At the DFT (r2SCAN) level, D022 VPt3 in I4/mmm, No. 139 shows a magnetic moment of 0.0 μB per atom. In the lab, it shows a saturation moment per atom of 0.025 μB (4.2 K, high-field magnetization to 150 kOe). At the DFT (PBE) level, ScNi in Pm-3m, No. 221 shows a magnetic moment of 0.0 μB per atom. At the r²SCAN+rVV10 level, CsBr2F in P4/mmm, No. 123 shows a magnetic moment of 0.0 μB per atom. At the r²SCAN+rVV10 level, LiSi5BO12 in P21 shows a magnetic moment of 0.0 μB per atom.